Simulation summary

1. YBiO4 (space group I41/amd): r²SCAN+D3(BJ)-ATM lowest zone-centre optic mode frequency (negative when imaginary) -43.92 1/cm, average high-frequency dielectric constant 4.793, zero-frequency electronic refractive index (directional average) 2.189
2. HfTiGe2O8 (space group I-4): r²SCAN lowest zone-centre optic mode frequency (negative when imaginary) 150.7 1/cm, orientation-averaged phonon thermal conductivity at 300 K 6.068 W/mK, lattice contribution to the thermal conductivity normal to the c axis at 300 K 7.070 W/mK, lattice thermal conductivity κL along c at 300 K 4.062 W/mK, mean phonon thermal conductivity κph at 300 K, excluding phonon-isotope scattering 6.106 W/mK
3. rhombohedral ZnSnF₆ (zinc hexafluorostannate) (space group R-3), +1.5% isotropic strain within the (0001) plane: r²SCAN lowest zone-centre optic mode frequency (negative when imaginary) 113.1 1/cm, average high-frequency dielectric constant 2.230, zero-frequency electronic refractive index (directional average) 1.493, optical anisotropy Δn (ne − no) 0.008
4. rhombohedral F6 Hg1 Rh1 (space group R-3): SevenNet-l3i5 (machine-learned potential) lowest zone-centre optic mode frequency (negative when imaginary) 94.25 1/cm
5. tetragonal ordered In₀.₅Al₀.₅P (space group P-4m2), at a pressure of 0.5 GPa: GFN1-xTB (tight binding) lowest zone-centre optic mode frequency (negative when imaginary) 52.74 1/cm
6. TiSSe (space group P21/m): r²SCAN+rVV10 lowest zone-centre optic mode frequency (negative when imaginary) 34.65 1/cm
7. cubic BaY₂O₄ (barium yttrium oxide) (space group Fd-3m), +1.5% isotropic strain within the (110) plane: r²SCAN lowest zone-centre optic mode frequency (negative when imaginary) 106.1 1/cm, orientation-averaged phonon thermal conductivity at 300 K 7.838 W/mK, mean phonon thermal conductivity κph at 300 K, excluding phonon-isotope scattering 7.853 W/mK [measured: unstrained BaY2O4 (Pnma): thermal conductivity = 3.9 W/(m K) (polycrystal, 88% dense, 298 K, laser flash with Neumann-Kopp heat capacity)]
8. cubic Ga1 Ta3 (space group Pm-3n): MACE-MPA-0 (machine-learned potential) lowest zone-centre optic mode frequency (negative when imaginary) 26.58 1/cm
9. orthorhombic Ag3 La1 Si2 (space group Cmmm): HSE06 lowest zone-centre optic mode frequency (negative when imaginary) 40.36 1/cm
10. orthorhombic Be3 Hg1 Te4 (space group Amm2): HSE06 lowest zone-centre optic mode frequency (negative when imaginary) 31.81 1/cm
11. rhombohedral As1 Ca1 Cl1 Mg1 (space group R-3m), at a pressure of 6 GPa: MACE-MPA-0+D3(BJ) (machine-learned potential) lowest zone-centre optic mode frequency (negative when imaginary) 87.66 1/cm
12. cubic Au1 Ba2 O6 Sc1 (space group Fm-3m): vdW-DF3-opt1 lowest zone-centre optic mode frequency (negative when imaginary) 108.0 1/cm
13. tetragonal Rh3 Si1 (space group I4/mcm): GGA-PBEsol lowest zone-centre optic mode frequency (negative when imaginary) 70.98 1/cm, phonon contribution to the basal-plane electrical resistivity at 300 K 52.89 μΩ cm, phonon contribution to the c-axis resistivity at 300 K 47.29 μΩ cm, electron-phonon coupling strength λ 0.432, electronic MFP λe (T = 300 K) 3.565 nm
14. gamma-germanium telluride (space group Pnma): rVV10 (remark: doubtful: a label or description may not fit the structure that was computed) lowest zone-centre optic mode frequency (negative when imaginary) 25.56 1/cm
15. Lu2ScZrP4 (space group P2/m): GGA-PBEsol lowest zone-centre optic mode frequency (negative when imaginary) 97.01 1/cm, electron-phonon coupling strength λ 0.222, electronic MFP λe (T = 300 K) 13.85 nm
16. CaPdBi2O6 (space group R3): r²SCAN lowest zone-centre optic mode frequency (negative when imaginary) 65.88 1/cm, average high-frequency dielectric constant 6.761, zero-frequency electronic refractive index (directional average) 2.600